F₆NaRbRu [P312]
functional: DFT (r2SCAN)
average volume per atom: 18.3 A^3/atom

In₆MoO₁₂ [R-3]
functional: PET-OMat-S (machine-learned potential)
average volume per atom: 12.8 A^3/atom

NiReSn [P-43m]
functional: DFT (r2SCAN)
average volume per atom: 16.8 A^3/atom

AlIrLiNb [P4/nmm]
functional: DFT (r2SCAN)
average volume per atom: 15.0 A^3/atom

WFeNi6 [P4/mmm]
functional: DFT (PBEsol)
average volume per atom: 11.1 A^3/atom

LuO₄Sb [I4₁/a]
functional: DFT (PBEsol)
average volume per atom: 12.0 A^3/atom

MgO₄TiZn [Cm]
functional: DFT (PBEsol)
average volume per atom: 11.6 A^3/atom

Cu₇In [Fm-3m]
functional: PET-OMat-S (machine-learned potential)
average volume per atom: 13.1 A^3/atom

GeO₅Sc₂ [C2/c], uniaxial strain ∥ [010]: -2%
functional: DFT (PBEsol)
average volume per atom: 12.5 A^3/atom
experiment: unstrained GeO5Sc2 (C2/c): volume 12.69 Å³/atom (diffraction)

B2 W₀.₅Mo₀.₅, +1% (001) biaxial strain
functional: EAM (force field)
average volume per atom: 16.1 A^3/atom

Hg4SSeTe2 [C2]
functional: Stillinger-Weber (force field)
average volume per atom: 29.9 A^3/atom

CoPt₃Si₄Y₂ [P-4m2]
functional: HSE12s
remark: doubtful
average volume per atom: 16.8 A^3/atom

51R-silicon carbide [R3m], uniaxial strain ∥ [0001]: +3.6%
functional: MACE-MPA-0+D3(BJ) (machine-learned potential)
average volume per atom: 10.7 A^3/atom
experiment: unstrained SiC (51-layer polytype, R3m): volume 10.34 Å³/atom (diffraction)

Al₂Mn [P4/mmm], spin spiral, turn angle 120°
functional: DFT (r2SCAN)
remark: doubtful
average volume per atom: 16.2 A^3/atom

NbO [P4/nmm]
functional: DFT (LDA)
average volume per atom: 11.1 A^3/atom
experiment: NbO (Pm-3m): volume 12.44 Å³/atom (diffraction)

Pd₇V₃ [C2/m], spin-restricted
functional: DFT (PBEsol)
average volume per atom: 14.0 A^3/atom

Ge₄Ni₄Zr₃ [Immm], +2.4% (001) biaxial strain
functional: DFT (PBEsol)
average volume per atom: 15.2 A^3/atom

HgMg₂Se₄Zn [Cm], uniaxial strain ∥ [100]: +1%
functional: DFT (r2SCAN)
average volume per atom: 26.2 A^3/atom

boron triiodide [P6₃/m], 6 GPa
functional: HSE06+D3
average volume per atom: 28.5 A^3/atom
experiment: BI3 (P63/m) at ambient pressure: volume 38.96 Å³/atom (diffraction)

Mg2Zn2S3Se [R3m]
functional: PET-OMAD-S (machine-learned potential)
average volume per atom: 21.6 A^3/atom

HfO₈Sn₃ [P422]
functional: MS-B86bl
average volume per atom: 11.3 A^3/atom

Fe₃Mn [P4/mmm]
functional: DFT (PBEsol)
average volume per atom: 10.8 A^3/atom

LuN₂Y [P-3m1], +1.2% (0001) biaxial strain
functional: DFT (r2SCAN)
average volume per atom: 14.3 A^3/atom

RuSi₂ [Immm]
functional: MACE-MPA-0 (machine-learned potential)
remark: doubtful: it relaxed to a cell whose proportions differ from the given one's by over 8%
average volume per atom: 14.1 A^3/atom